Calculated properties

At the SCAN level, InAl3AsSb3 [R3m, no. 160] (remark: doubtful: it includes the strain energy of another functional's geometry) shows a formation energy of -0.25 eV per atom. At the HSE06 level, intermetallic MgTi [P-6m2, no. 187] (remark: doubtful: it includes the strain energy of another functional's geometry) shows a formation energy of 0.07 eV per atom. According to HSE06, LiCuHgPbTe4 [I-4] has an energy of mixing from Cu2HgPbTe4 and Li2HgPbTe4 in the I-42m structure of -0.023 meV/atom. At the r2SCAN level, the gallium phosphide GaP [Pa-3, no. 205] (remark: without LO-TO splitting) shows a highest zone-center phonon of 372 cm⁻¹. In experiments on GaP (zincblende, F-43m), the highest zone-centre phonon is 365 cm⁻¹ (quoted experimental phonon frequency).